## Cd8Ge in I4/mmm
PET-MAD-S 1.6 (machine-learned potential) results
remark: without LO-TO splitting
highest optical phonon frequency at Γ: 114 cm^-1

## Al6MoO12 in R-3
r²SCAN+D3(BJ) results
cell volume per atom: 9.0 Å³ per atom

## Ag in Fm-3m
SevenNet-l3i5 (machine-learned potential) results
Hill shear modulus: 21.60 GPa
Young's modulus (Voigt–Reuss–Hill average): 60.15 GPa
C11: 111.1 GPa
C12: 84.28 GPa
C44: 29.72 GPa
isotropic Poisson ratio (VRH): 0.393
lab value: shear modulus 30 GPa (polycrystal, annealed, commercial purity), Young's modulus 83 GPa (polycrystal, annealed, commercial purity), C11 124 GPa (single crystal, 300 K), C12 93.7 GPa (single crystal, 298 K), C44 44.3 GPa (single crystal, 293 K, ultrasonic), Poisson's ratio 0.38 (bulk)

## TiSn3TeS7 in Pm, No. 6, on the lattice of ZrSn3TeS7
HSE06+D3(BJ) results
density of states N(E) averaged over approximately E_F ± 0.4 eV: 0.095 states/eV per atom